Formula  Symmetry  Case  Functional  Remark  Result  lab value
Zn5S3Se2  R3m, No. 160  +2% uniaxial deformation along [1-100], cell otherwise fixed  PET-MAD-S 1.6 (machine-learned potential)  -  strain energy per atom 2.868 meV/atom; stress along the uniaxial loading direction (positive for tension) 2.205 GPa  -
Mg4TiSnO8  F-43m, No. 216  applied [110]–[001] shear of +3%  HSE06 hybrid DFT  -  computed direct band gap 4.670 eV  -
TaNbN2  Cm, No. 8  -  DFT (PBE)  -  volume per atom 11.0 Å3/atom  -
HfNb2TiO8  Pm, No. 6  under 2 GPa  r2SCAN meta-GGA  -  computed Eg 0.00 eV  -
FeNi3  Cmmm, No. 65  -  PW91  -  DOS near EF (about ±0.2 eV) 1.003 states/eV per atom; average band velocity magnitude at EF 2.915 10⁵ m/s; spin polarization ratio near the Fermi energy -69.71 %; max. atomic spin moment ms 2.685 μ_B  FeNi3 (Pm-3m): ordered moment 3 μB (for Fe, ordered alloy, approximate value, neutron scattering)
GeScBiTe4  I-4m2, No. 119  +3% uniaxial deformation along [001], cell otherwise fixed  r2SCAN meta-GGA  -  strain energy per atom 8.590 meV/atom; stress along the uniaxial loading direction (positive for tension) 2.693 GPa  -
LaYGa2O6  P4/mmm, No. 123  under 4 GPa  DFT (PBEsol)  -  volume per atom 11.0 Å3/atom  -
LuCo3B2  P6/mmm, No. 191  -  DFT (PBEsol)  -  volume per atom 10.3 Å3/atom  volume 10.77 Å³/atom (diffraction)
Zr2MoRu3Si3  Amm2, No. 38  +0.75% (001) biaxial strain  PET-OMAD-S (machine-learned potential)  -  strain energy per atom 1.548 meV/atom; mean in-plane stress (negative in compression) 2.297 GPa  -
Ta4WTi2C7  Cm, No. 8  -0.8% (001) biaxial strain  r2SCAN meta-GGA  -  unit-cell parameter a 13.53 Å; b 3.097 Å; unit cell dimension c 7.669 Å; theoretical density 12.10 g/cc; average nearest-neighbor distance 2.163 Å; distance from tantalum to the closest atom in its first coordination shell 2.142 Å  -
C11b Hf2Cu  -  -1.6% (001) biaxial strain  r2SCAN meta-GGA  -  computed Eg 0.00 eV  -
h-BN  P63/mmc  -1.5% biaxial strain in the (0001) plane  DFT-LDA  -  strain energy per atom 14.71 meV/atom; mean in-plane stress (negative in compression) -18.34 GPa  -
Co2FeTl  Fm-3m  -  DFT (PBEsol)  -  average band velocity magnitude at EF 5.080 10⁵ m/s; max. atomic spin moment ms 2.804 μ_B  -
NbZrTi2O8  P-4m2  -  MACE-MPA-0 (machine-learned potential)  -  volume per atom 10.8 Å3/atom  -
Co2Ir2NiCu3  P1, No. 1  (001) in-plane biaxial strain of +1.6%, no out-of-plane cell relaxation  DFT (PBE)  -  net magnetization 0.57 μB per atom  -
FePtNi2  P2/m, No. 10  (010) in-plane biaxial strain of +2.25%, no out-of-plane cell relaxation  DFT (PBEsol)  -  DOS near EF (about ±0.4 eV) 0.969 states/eV per atom; spin polarization ratio near the Fermi energy -51.48 %; max. atomic spin moment ms 3.018 μ_B; strain energy per atom 17.36 meV/atom; mean in-plane stress (negative in compression) 10.03 GPa  -
HfZrN2  Pmmn, No. 59  -  MACE-MPA-0 (machine-learned potential)  -  volume per atom 11.9 Å3/atom  -
Mo2Ir  Fm-3m, No. 225  -  DFT-LDA  -  formation enthalpy 0.62 eV per atom  -
RuNiGeSi  Pmn21, No. 31  -3% [100] uniaxial strain  MACE-MPA-0 (machine-learned potential)  -  volume per atom 13.6 Å3/atom  -
ScGaAl2N4  P3m1, No. 156  -0.75% (0001) biaxial strain  DFT (PBEsol)  -  volume per atom 11.5 Å3/atom  -
CdZnSeS  Pmm2, No. 25  -1% (001) biaxial strain  MACE-MPA-0 (machine-learned potential)  -  strain energy per atom 0.840 meV/atom; mean in-plane stress (negative in compression) -0.551 GPa  -
Sr2SeSO2  Cc, No. 9  -  r2SCAN meta-GGA  doubtful: it includes the strain energy of another functional's geometry  formation enthalpy -1.93 eV per atom  -
SrFeO2  P4/mmm  spins alternating (001) planes  WC  -  computed Eg 0.00 eV  -
Sn4PtSe10  P-3m1, No. 164  +3% [11-20] uniaxial strain  vdW-DF-cx  -  DOS near EF (about ±0.4 eV) 0.118 states/eV per atom  -